Simulation summary

Calculations on SbPS (P1) with r2SCAN+D3(BJ) yield a lattice constant a of 4.490 Å, a lattice constant b of 5.948 Å, a lattice constant c of 6.770 Å, a density of 3.901 g/cm³, a mean distance to the nearest neighbour of 2.255 Å and a mean distance from Sb to its 2 nearest neighbours of 2.528 Å. Calculations on V2CGa (P63/mmc) with GGA-PBEsol yield a resistivity from phonons at 300 K (in the basal plane) of 14.95 μΩ cm, a resistivity from phonons at 300 K (along c) of 32.36 μΩ cm, an electron-phonon coupling constant λ of 0.269 and an electrons' mean free path at 300 K of 6.789 nm. Calculations on Be2Si2N3Sb (C2) with GGA-PBEsol (remark: without LO-TO splitting) yield a highest zone-center phonon of 953 cm⁻¹. With HSE, we obtain for MgZrRuAu (P4mm) a computed band gap of 0.00 eV. Calculations on Sn2BiNbO6 (R3) with rVV10 yield an elastic constant C33 of 24.72 GPa, an elastic constant C44 of 12.62 GPa and a Poisson's ratio (Hill average) of 0.285. With PET-MAD-S 1.6+D3(BJ) (machine-learned potential), we obtain for Al3B2As5 (Imm2) a lowest optical phonon at the zone centre (negative if imaginary) of 85.27 cm⁻¹. With PET-MAD-S 1.6+D3(BJ) (machine-learned potential), we obtain for CuAu-ordered CuInS2 (P-4m2) (-1% biaxial strain in the (001) plane) (remark: without LO-TO splitting) a highest zone-center phonon of 316 cm⁻¹. When unstrained CuInS2 (I-42d) is measured, the highest zone-centre phonon is 328 cm⁻¹ (infrared spectroscopy). Calculations on ScTiZn (P4/nmm) with r2SCAN+SOC yield a formation energy of -0.22 eV per atom. Calculations on Rb2AuF5 (P4/mmm) (using the Rb2CuF5 cell parameters) with GGA-PBEsol yield a computed band gap of 0.00 eV. Calculations on Hf2SSe2Te (P3m1) (on the lattice of Ge2SSe2Te) with rVV10 yield a lowest optical phonon at the zone centre (negative if imaginary) of 23.65 cm⁻¹. Calculations on ordered Ge0.3Si0.7 (Imm2) (+1% strain applied along the [010] axis) with Tersoff (force field) yield an energy relative to the unstrained cell of 0.921 meV/atom and a uniaxial stress, positive in tension of 1.432 GPa. Calculations on BeZn3TeS3 (R3m) with r2SCAN+D4 yield a hole mass (harmonic mean over directions) of 0.415 m_e.